DFT results

Within LDA, monoclinic Al₂GaInO₆ [Cm] (+1% uniaxial strain along [001]) is found to have a reciprocal of the direction-averaged inverse hole effective mass of 1.087 mₑ, an E_strain of 0.300 meV per atom and an axial stress under uniaxial loading (tensile positive) of 1.151 GPa.

Bi4S3Te3 [C2/m] was studied in rVV10, where its average volume per atom equals 32.3 Å^3/atom.

trigonal CaSr₂O₃ [P3̄m1] (-1.2% biaxial strain in the (0001) plane) was studied in revPBE+D3, where its E_strain equals 2.781 meV per atom and its mean in-plane normal stress in the tension-positive convention equals -2.345 GPa.

Within LDA, monoclinic GeSiO₄ [C2] (at 3 GPa) is found to have a computed Eg^dir of 4.231 eV.

monoclinic TiSiO₄ [P2] (+3% biaxial strain in the (100) plane, other dimensions held) was studied in PBEsol+U (remark: doubtful: the result may have an error that comes from the set-up or the analysis), where its reciprocal of the direction-averaged inverse hole effective mass equals 2.761 mₑ.

monoclinic SnZrSe₄ [P2/m] was studied in PBE+D3(BJ), where its lowest ω_opt(Γ) (< 0 if imaginary) equals 34.32 cm-1.

tetragonal NbTaS₂F₄ [P4/mmm] was studied in PBE, where its average DOS within approximately ±0.2 eV of the Fermi level equals 0.438 states/eV per atom.

orthorhombic Pt₂GeSi [Pmma] (+2% biaxial strain in the (001) plane, other dimensions held) was studied in r2SCAN, where its average DOS within approximately ±0.2 eV of the Fermi level equals 0.189 states/eV per atom and its mean in-plane normal stress in the tension-positive convention equals 6.332 GPa.

rhombohedral CeSrH₆ [R3̄m] was studied in MACE-MPA-0 (machine-learned potential), where its elastic stiffness c44 equals 45.83 GPa.

6R-CaSi2 [R-3m] was studied in r2SCAN, where its unit cell dimension a equals 3.867 angstrom, its c-axis lattice parameter equals 30.39 angstrom, its density equals 2.436 g/cm^3 and its average nearest-neighbour interatomic distance equals 2.607 angstrom. Measurements on it find a = 3.855, c = 30.6 Å (C12) and a density of 2.5 g/cm³ (C12).

Within PET-MAD-S 1.6 (machine-learned potential), Nb3AsP2 [Cm] (+1.5% biaxial strain in the (001) plane) is found to have an E_strain of 6.086 meV per atom and a mean in-plane normal stress in the tension-positive convention of 3.950 GPa.

orthorhombic TaScPb₂O₆ [Pmm2] was studied in PBE (remark: without LO-TO splitting), where its highest Γ-point phonon frequency equals 721 cm-1. When TaScPb2O6 (Fm-3m) is measured, the highest zone-centre phonon is 830 cm⁻¹ (Raman scattering).

trigonal Zn₃SSe₂ [P3m1] (-0.5% uniaxial strain along [1-100]) was studied in PBEsol (remark: without LO-TO splitting), where its highest Γ-point phonon frequency equals 309 cm-1.

Within SevenNet-0 (machine-learned potential), trigonal Hg₂AsI [P3m1] is found to have a formation enthalpy of -0.02 eV per atom.

B2 ScAl [Pm-3m] was studied in LDA, where its average DOS within approximately ±0.2 eV of the Fermi level equals 0.386 states/eV per atom, its modulus of rigidity (Hill average) equals 46.06 GPa, its Young's modulus (Voigt–Reuss–Hill average) equals 117.5 GPa, its elastic stiffness c11 equals 104.3 GPa, its elastic stiffness c12 equals 78.27 GPa and its elastic stiffness c44 equals 99.49 GPa.

hexagonal In₃Co₉Li₂C₄ [P6/mmm] was studied in PBE, where its largest local magnetic moment (spin contribution) equals 0.170 Bohr magnetons.

Cd5SSe2Te2 [R3m] (+1% uniaxial strain along [0001]) was studied in Stillinger-Weber (force field), where its average volume per atom equals 29.6 Å^3/atom.

La2Sc2SnSi [I4mm] was studied in PET-OMAD-S (machine-learned potential), where its average volume per atom equals 26.2 Å^3/atom.

Within r2SCAN, hexagonal AgB [P6₃/mmc] is found to have an average DOS within approximately ±0.2 eV of the Fermi level of 0.215 states/eV per atom and an avg. Fermi velocity vF of 6.296 10⁵ m/s.

monoclinic MnCdSeTe [Cm] (+1.5% uniaxial strain along [100], other dimensions held) was studied in LDA, where its total magnetic moment per atom equals 0.00 μB per atom.

trigonal PbSi₃C₂Ge₂ [P3m1] was studied in rev-vdW-DF2, where its density equals 5.805 g/cm^3, its average nearest-neighbour interatomic distance equals 2.240 angstrom, its unit cell dimension a equals 3.112 angstrom, its c-axis lattice parameter equals 31.42 angstrom and its mean radius of the first coordination shell around the lead site equals 3.153 angstrom.

Within WC, orthorhombic Sr₃Sb₄ [Fdd2] (remark: doubtful: it includes the strain energy of another functional's geometry) is found to have a formation enthalpy of -0.90 eV per atom.

monoclinic ZrSiC₂ [Cm] (-3% uniaxial strain along [001]) was studied in PBE, where its longest Si–neighbour distance in the first coordination sphere equals 2.020 angstrom and its strain averaged over the two transverse directions equals 0.578 %.

monoclinic Nb₂Zr₂HfN₅ [Cm] (+3% uniaxial strain along [010]) was studied in PBEsol, where its computed energy gap equals 0.00 eV.

Within PBEsol, a two-dimensional (2D) nanosheet of NbSe₂ (+1% uniaxial strain along a shortest lattice vector) is found to have an E_vac − EF of 5.59 eV.

Within GFN1-xTB (tight binding), trigonal Mo₂W₂SSe₇ [P3m1] (-2.4% biaxial strain in the (0001) plane, other dimensions held) is found to have a computed energy gap of 0.57 eV.

orthorhombic ScLiSTe [Pmm2] (-3% biaxial strain in the (001) plane, other dimensions held) was studied in PBEsol, where its E_strain equals 20.73 meV per atom and its mean in-plane normal stress in the tension-positive convention equals -5.118 GPa.

hexagonal BN (-3% uniaxial strain along [1-100], other dimensions held) was studied in rev-vdW-DF2, where its E_strain equals 23.43 meV per atom and its axial stress under uniaxial loading (tensile positive) equals -28.34 GPa.

Within PBEsol, rhombohedral TiSiC₂ [R3m] is found to have a reciprocal of the direction-averaged inverse hole effective mass of 1.383 mₑ.

Within MEAM (force field), Fe3Al [Fm-3m] (at 5 GPa) is found to have an average volume per atom of 11.6 Å^3/atom.

rhombohedral CuSbOS [R3m] was studied in r2SCAN, where its computed energy gap equals 0.80 eV.

orthorhombic GeS [Pnma] (+1% biaxial strain in the (100) plane) was studied in LDA, where its average volume per atom equals 19.5 Å^3/atom. In the lab, unstrained GeS (Pnma) shows a volume of 20.54 Å³/atom (diffraction).